Calculated properties

## Sn3PtS6Se2 (#8), at 2 GPa
PBE+D3(BJ) results
computed bandgap energy: 0.53 eV

## SrPbZr2O6 (#121), -1.5% biaxial strain in the (001) plane
MACE-MPA-0 (machine-learned potential) results
lowest zone-centre optic mode frequency (negative when imaginary): -82.40 cm-1

## In3AlN4 (Cm), -1.5% biaxial strain in the (001) plane
HSE06@PBE results
computed bandgap energy: 1.38 eV

## Ca2NH (#164), +1.5% shear strain between [11-20] and [1-100]
DFT (PBE) results
remark: doubtful
lowest zone-centre optic mode frequency (negative when imaginary): 158.4 cm-1

## MnFe2Co2Ni7 (#47)
DFT (PBE) results
longest Fe bond length in the first coordination shell: 2.530 Å

## cubic CdSe (#216), -0.75% biaxial strain in the (111) plane
DFT (PBEsol) results
lattice parameter along the a axis: 6.074 Å
D_calc: 5.674 g/cm^3
mean nearest-neighbor separation: 2.629 Å
minimum first-shell coordination distance d_min of Cd: 2.629 Å
longest Cd bond length in the first coordination shell: 2.633 Å
perpendicular strain ε_⊥ along the (111) normal: 0.691 %
experiment: unstrained CdSe (cubic, F-43m): a = 6.052 Å; unstrained CdSe (zinc blende, F-43m): density 5.66 g/cm³

## Ni3O4 (#227)
DFT (PBEsol) results
remark: not the ground state; doubtful
computed bandgap energy: 0.00 eV

## MnFe5 (#164), +0.75% biaxial strain in the (0001) plane
MEAM (force field) results
E_strain: 1.390 meV/atom
average in-plane stress (tensile positive): 2.485 GPa

## GaAlO3 (#4), +1.5% uniaxial strain along [100]
DFT (PBE) results
E_strain: 0.866 meV/atom
uniaxial stress (+ tensile, − compressive): 1.279 GPa

## α-LiFeO2-type LiInO2, at 20 GPa
PBEsol+D3(BJ) results
m_e*: 0.34 m0

## InCuO (Cmme)
DFT (PBEsol) results
lattice parameter along the a axis: 5.944 Å
length of lattice vector b: 8.507 Å
D_calc: 6.321 g/cm^3
mean nearest-neighbor separation: 1.992 Å

## Li2SnF6 (#162)
SevenNet-0 (machine-learned potential) results
elastic stiffness c44: 40.04 GPa
ν (Hill average): 0.252
polycrystalline longitudinal sound velocity: 5.023 km s⁻¹
polycrystalline transverse sound velocity: 2.892 km s⁻¹
Debye characteristic temperature from elastic data: 425.4 K

## YGdO3 (#156), -1% uniaxial strain along [1-100]
DFT (PBEsol) results
computed bandgap energy: 3.32 eV

## Cs2PbSnCl6 (P4/mmm)
vdW-DF-cx results
m_h* (harmonic average over directions): 0.155 m0

## Ba3SnTi2O9 (#123)
rigid-ion Morse (force field) results
elastic stiffness c44: 117.6 GPa
ν (Hill average): 0.261
polycrystalline longitudinal sound velocity: 6.596 km s⁻¹
polycrystalline transverse sound velocity: 3.753 km s⁻¹
Debye characteristic temperature from elastic data: 525.0 K

## 1T-TiSe2, -0.5% biaxial strain in the (0001) plane
DFT (LDA) results
mean density of states in a window of roughly ±0.2 eV centred on E_F: 0.328 states/eV per atom
Fermi velocity averaged over the Fermi surface: 4.368 10⁵ m/s

## rock-salt TiC (#225), at 5 GPa
MACE-MPA-0 (machine-learned potential) results
remark: without LO-TO splitting
ω_max(Γ): 480 cm-1

## Ti2PdPtGeSi (#25)
PBE0 results
computed bandgap energy: 1.85 eV

## SnGe3Si2N8 (Pm), +1% biaxial strain in the (010) plane
MACE-MPA-0+D3(BJ) (machine-learned potential) results
atomic volume: 12.5 Å³ per atom

## WMo3S4Se4 (Pm), -1% biaxial strain in the (001) plane
GFN1-xTB (tight binding) results
remark: doubtful: it relaxed to a cell whose proportions differ from the given one's by over 8%
m_h* (harmonic average over directions): 1.024 m0
E_strain: 2.064 meV/atom
average in-plane stress (tensile positive): -1.844 GPa

## Ag2Ti7Cr2O19 (#12)
DFT (r2SCAN) results
maximum local spin moment: 2.450 μB

## K2SnF6 (#147)
optB88-vdW results
atomic volume: 15.0 Å³ per atom

## Cr3SiO8 (#47)
DFT (LDA) results
mean density of states in a window of roughly ±0.4 eV centred on E_F: 0.371 states/eV per atom
spin polarization near E_F: 87.37 %
maximum local spin moment: 2.029 μB

## LuS (#194)
DFT (PBE) results
atomic volume: 19.9 Å³ per atom
experiment: LuS (Fm-3m): volume 19.12 Å³/atom (diffraction)